Simulation summary

HSE run on fluorite ceria finished: computed energy gap = 3.52 eV [lab value: band gap = 3.2 eV (approximate value)]
HSE run on PbAg4BaGe2S8 [C2] finished: computed energy gap = 1.72 eV
HSE run on neodymium(III) selenide [Pnma] (remark: 4f levels left out) finished: computed energy gap = 0.93 eV [lab value: Nd2Se3 (I-43d): band gap = 1.6 eV]
r²SCAN run on Ga6AuBiBa4Se10S6 [Pm] finished: computed energy gap = 0.18 eV
HSE run on Th2Ba2LiONF8 [I-4m2] finished: computed energy gap = 4.93 eV
r²SCAN run on ordered Zr0.5Ti2.5N2 [C2/m] finished: computed energy gap = 0.00 eV
HSE run on La23TcO47F [Pm] finished: computed energy gap = 3.13 eV
HSE run on BiCu2SbS4 [Cm] finished: computed energy gap = 1.40 eV
HSE run on HgZn3S4 [I-42m] finished: computed energy gap = 2.43 eV
HSE run on KLaO4 [C2/m] finished: computed energy gap = 4.87 eV
HSE run on Zn3NiMgLi [P3m1] finished: computed energy gap = 0.00 eV
DD-RSH-CAM with spin-orbit coupling run on BaV2O5(SeO3) [Pnma] finished: computed energy gap = 4.65 eV [lab value: band gap = 2.13 eV (powder, UV-vis diffuse reflectance)]